SrO2 in C2/c, -2.25% biaxial strain in the (001) plane by PBEsol (remark: doubtful: two programs disagree under PBEsol) -> lattice thermal conductivity at 300 K, averaged over x, y and z 3.677 W/m-K, average κ<sub>L</sub> at 300 K (isotopically pure) 3.682 W/m-K
full-Heusler AlFe<sub>2</sub>Ta in Fm-3m, (110) in-plane biaxial strain of +1.6% by PET-OMat-S (machine-learned potential) -> lattice thermal conductivity at 300 K, averaged over x, y and z 23.49 W/m-K, average κ<sub>L</sub> at 300 K (isotopically pure) 23.77 W/m-K
rutile SnO2 in P42/mnm by PET-OMat-S+D3(BJ) (machine-learned potential) -> lattice thermal conductivity at 300 K, averaged over x, y and z 36.28 W/m-K, in-plane (⊥ c) lattice thermal conductivity at 300 K 30.11 W/m-K, c-axis lattice thermal conductivity at 300 K 48.60 W/m-K, average κ<sub>L</sub> at 300 K (isotopically pure) 38.23 W/m-K; vs lab value: thermal conductivity 30.2 W/(m K) (ceramic, 310.5 K, 98 wt% SnO2, bulk density 6.56 g/cm3), thermal conductivity 55 W/(m K) (rutile, in the basal plane), thermal conductivity 51.4 W/(m K) (tetragonal, single crystal, along c, 298 K, laser flash)
2H-SiC in P63mc, -0.75% biaxial strain in the (11-20) plane by PET-OMAD-S (machine-learned potential) -> lattice thermal conductivity at 300 K, averaged over x, y and z 540.7 W/m-K, in-plane (⊥ c) lattice thermal conductivity at 300 K 574.8 W/m-K, c-axis lattice thermal conductivity at 300 K 472.6 W/m-K, average κ<sub>L</sub> at 300 K (isotopically pure) 613.2 W/m-K; vs lab value: unstrained SiC (6H, P63mc): thermal conductivity 273 W/(m K) (single crystal, along c, 300 K, semi-insulating); unstrained SiC (phase not stated): thermal conductivity 4.9 W/(cm K) (approximate); unstrained SiC (α, P63mc): thermal conductivity 490 W/(m K) (in the basal plane)
ScIn2N3 in P-3m1, -1.5% biaxial strain in the (0001) plane by PET-OMat-S+D3(BJ) (machine-learned potential) -> lattice thermal conductivity at 300 K, averaged over x, y and z 11.60 W/m-K, in-plane (⊥ c) lattice thermal conductivity at 300 K 12.09 W/m-K, c-axis lattice thermal conductivity at 300 K 10.62 W/m-K, average κ<sub>L</sub> at 300 K (isotopically pure) 11.61 W/m-K
LiZrIrGe in F-43m by r2SCAN -> lattice thermal conductivity at 300 K, averaged over x, y and z 9.341 W/m-K, average κ<sub>L</sub> at 300 K (isotopically pure) 9.617 W/m-K
ordered Mg<sub>0.25</sub>Cd<sub>0.75</sub>Se in P-43m by PET-OMAD-S (machine-learned potential) -> lattice thermal conductivity at 300 K, averaged over x, y and z 4.868 W/m-K, average κ<sub>L</sub> at 300 K (isotopically pure) 4.952 W/m-K
1T-HfS<sub>2</sub>, shear strain of +3% between the [1-100] and [11-20] directions by PET-OMAD-S+D3(BJ) (machine-learned potential) -> lattice thermal conductivity at 300 K, averaged over x, y and z 11.84 W/m-K, in-plane (⊥ c) lattice thermal conductivity at 300 K 15.94 W/m-K, c-axis lattice thermal conductivity at 300 K 3.623 W/m-K, average κ<sub>L</sub> at 300 K (isotopically pure) 11.94 W/m-K
Zn<sub>4</sub>S<sub>3</sub>O in P6<sub>3</sub>mc by r2SCAN -> lattice thermal conductivity at 300 K, averaged over x, y and z 20.20 W/m-K, in-plane (⊥ c) lattice thermal conductivity at 300 K 19.45 W/m-K, c-axis lattice thermal conductivity at 300 K 21.71 W/m-K, average κ<sub>L</sub> at 300 K (isotopically pure) 21.14 W/m-K
In2TeS in Pmn21 by PET-OMAD-S (machine-learned potential) (remark: doubtful) -> lattice thermal conductivity at 300 K, averaged over x, y and z 1.835 W/m-K, average κ<sub>L</sub> at 300 K (isotopically pure) 1.843 W/m-K
Al<sub>2</sub>GaAs<sub>3</sub> in I-4m2, (110) in-plane biaxial strain of -1.2% by PET-OMAD-S (machine-learned potential) -> lattice thermal conductivity at 300 K, averaged over x, y and z 32.56 W/m-K, in-plane (⊥ c) lattice thermal conductivity at 300 K 35.32 W/m-K, average κ<sub>L</sub> at 300 K (isotopically pure) 32.84 W/m-K
SrO in P63/mmc by PET-OMat-S (machine-learned potential) -> lattice thermal conductivity at 300 K, averaged over x, y and z 6.466 W/m-K, in-plane (⊥ c) lattice thermal conductivity at 300 K 6.044 W/m-K, c-axis lattice thermal conductivity at 300 K 7.310 W/m-K, average κ<sub>L</sub> at 300 K (isotopically pure) 6.483 W/m-K; vs lab value: SrO (Fm-3m): thermal conductivity 10 W/(m K) (ceramic, 298 K), thermal conductivity 10 W/(m K) (300 K); SrO (rocksalt, Fm-3m): thermal conductivity 11 W/(m K) (270 K)
ZnCu<sub>2</sub>GeTe<sub>4</sub> in I-42m by PET-MAD-S 1.6 (machine-learned potential) -> lattice thermal conductivity at 300 K, averaged over x, y and z 11.15 W/m-K, in-plane (⊥ c) lattice thermal conductivity at 300 K 11.46 W/m-K, c-axis lattice thermal conductivity at 300 K 10.54 W/m-K, average κ<sub>L</sub> at 300 K (isotopically pure) 11.48 W/m-K; vs lab value: thermal conductivity 3.8 W/(m K) (295 K, less the electrons' part, room-temperature lattice conductivity)
hexagonal LiIO<sub>3</sub> by PET-MAD-S 1.6+D3(BJ) (machine-learned potential) -> lattice thermal conductivity at 300 K, averaged over x, y and z 2.895 W/m-K, in-plane (⊥ c) lattice thermal conductivity at 300 K 2.770 W/m-K, c-axis lattice thermal conductivity at 300 K 3.145 W/m-K, average κ<sub>L</sub> at 300 K (isotopically pure) 2.902 W/m-K; vs lab value: thermal conductivity 0.65 W/(m K) (along c, 300 K), thermal conductivity 1.27 W/(m K) (α, single crystal, in the basal plane), thermal conductivity 0.65 W/(m K) (along c, 298 K)
orthorhombic Cu2GeSe3 in Imm2 by PET-MAD-S 1.6 (machine-learned potential) -> lattice thermal conductivity at 300 K, averaged over x, y and z 5.076 W/m-K, average κ<sub>L</sub> at 300 K (isotopically pure) 5.129 W/m-K; vs lab value: thermal conductivity 2.4 W/(m K) (polycrystal, 298 K)
ScCuO<sub>2</sub> in C2/m by PBEsol -> lattice thermal conductivity at 300 K, averaged over x, y and z 16.86 W/m-K, in-plane (⊥ c) lattice thermal conductivity at 300 K 15.52 W/m-K, c-axis lattice thermal conductivity at 300 K 19.52 W/m-K, average κ<sub>L</sub> at 300 K (isotopically pure) 17.06 W/m-K
Mg3HgS4 in P-43m, at 3 GPa by PET-MAD-S 1.6 (machine-learned potential) -> lattice thermal conductivity at 300 K, averaged over x, y and z 4.788 W/m-K, average κ<sub>L</sub> at 300 K (isotopically pure) 4.880 W/m-K
MgNaSb in P4/nmm by PET-OMat-S (machine-learned potential) -> lattice thermal conductivity at 300 K, averaged over x, y and z 1.648 W/m-K, in-plane (⊥ c) lattice thermal conductivity at 300 K 1.891 W/m-K, c-axis lattice thermal conductivity at 300 K 1.162 W/m-K, average κ<sub>L</sub> at 300 K (isotopically pure) 1.684 W/m-K
Si<sub>3</sub>Ge<sub>2</sub>Sn in I-4m2, external pressure of 3 GPa by PET-MAD-S 1.6 (machine-learned potential) -> lattice thermal conductivity at 300 K, averaged over x, y and z 25.34 W/m-K, in-plane (⊥ c) lattice thermal conductivity at 300 K 30.20 W/m-K, average κ<sub>L</sub> at 300 K (isotopically pure) 27.91 W/m-K
LiLaNCl in R3m by PET-OMAD-S+D3(BJ) (machine-learned potential) -> lattice thermal conductivity at 300 K, averaged over x, y and z 2.286 W/m-K, in-plane (⊥ c) lattice thermal conductivity at 300 K 3.012 W/m-K, c-axis lattice thermal conductivity at 300 K 0.836 W/m-K, average κ<sub>L</sub> at 300 K (isotopically pure) 2.298 W/m-K
AlGaN2 in P4/nmm, 4 + 4 superlattice by PET-OMAD-S+D3(BJ) (machine-learned potential) -> lattice thermal conductivity at 300 K, averaged over x, y and z 16.30 W/m-K, in-plane (⊥ c) lattice thermal conductivity at 300 K 17.21 W/m-K, c-axis lattice thermal conductivity at 300 K 14.47 W/m-K, average κ<sub>L</sub> at 300 K (isotopically pure) 16.39 W/m-K
cubic perovskite RbZnF3 in Pm-3m by PET-MAD-S 1.6 (machine-learned potential) -> lattice thermal conductivity at 300 K, averaged over x, y and z 3.589 W/m-K, average κ<sub>L</sub> at 300 K (isotopically pure) 3.611 W/m-K
Al<sub>2</sub>Sr<sub>3</sub>O<sub>6</sub> in I4/mmm, (001) in-plane biaxial strain of -0.8% by PET-OMAD-S+D3(BJ) (machine-learned potential) -> lattice thermal conductivity at 300 K, averaged over x, y and z 9.782 W/m-K, in-plane (⊥ c) lattice thermal conductivity at 300 K 11.32 W/m-K, c-axis lattice thermal conductivity at 300 K 6.698 W/m-K, average κ<sub>L</sub> at 300 K (isotopically pure) 9.819 W/m-K
spinel MgSc<sub>2</sub>Se<sub>4</sub> by PET-MAD-S 1.6 (machine-learned potential) -> lattice thermal conductivity at 300 K, averaged over x, y and z 7.835 W/m-K, average κ<sub>L</sub> at 300 K (isotopically pure) 8.057 W/m-K
Ta<sub>2</sub>O<sub>5</sub> in Cmmm by PBEsol (remark: doubtful) -> lattice thermal conductivity at 300 K, averaged over x, y and z 12.15 W/m-K, average κ<sub>L</sub> at 300 K (isotopically pure) 12.16 W/m-K; vs lab value: Ta2O5 (phase not stated): thermal conductivity 0.2 W/(m K) (thin film coating, photothermal displacement)
Hg2CdSTe2 in Cm by r2SCAN (remark: doubtful) -> lattice thermal conductivity at 300 K, averaged over x, y and z 0.606 W/m-K, average κ<sub>L</sub> at 300 K (isotopically pure) 0.607 W/m-K
ordered Ge<sub>0.5</sub>Si<sub>2.5</sub>N<sub>4</sub> in F-43m, uniaxial strain ε = +1.6% along [111] by PET-OMat-S (machine-learned potential) -> lattice thermal conductivity at 300 K, averaged over x, y and z 57.57 W/m-K, in-plane (⊥ c) lattice thermal conductivity at 300 K 57.90 W/m-K, c-axis lattice thermal conductivity at 300 K 56.91 W/m-K, average κ<sub>L</sub> at 300 K (isotopically pure) 61.11 W/m-K
PNO in I2<sub>1</sub>2<sub>1</sub>2<sub>1</sub> by r2SCAN (remark: doubtful: two programs disagree under PBEsol) -> lattice thermal conductivity at 300 K, averaged over x, y and z 59.76 W/m-K, average κ<sub>L</sub> at 300 K (isotopically pure) 59.83 W/m-K
CdSeO<sub>4</sub> in Pmn2<sub>1</sub> by PET-OMat-S (machine-learned potential) -> lattice thermal conductivity at 300 K, averaged over x, y and z 1.372 W/m-K, average κ<sub>L</sub> at 300 K (isotopically pure) 1.377 W/m-K
AlAgSe<sub>2</sub> in P-4m2 by PET-MAD-S 1.6 (machine-learned potential) -> lattice thermal conductivity at 300 K, averaged over x, y and z 2.352 W/m-K, in-plane (⊥ c) lattice thermal conductivity at 300 K 2.644 W/m-K, c-axis lattice thermal conductivity at 300 K 1.768 W/m-K, average κ<sub>L</sub> at 300 K (isotopically pure) 2.367 W/m-K
ZnBe<sub>3</sub>O<sub>4</sub> in I-42m by r2SCAN -> lattice thermal conductivity at 300 K, averaged over x, y and z 36.43 W/m-K, in-plane (⊥ c) lattice thermal conductivity at 300 K 36.49 W/m-K, c-axis lattice thermal conductivity at 300 K 36.32 W/m-K, average κ<sub>L</sub> at 300 K (isotopically pure) 38.41 W/m-K
TiNa<sub>2</sub>O<sub>3</sub> in Imm2 by r2SCAN -> lattice thermal conductivity at 300 K, averaged over x, y and z 10.49 W/m-K, average κ<sub>L</sub> at 300 K (isotopically pure) 10.53 W/m-K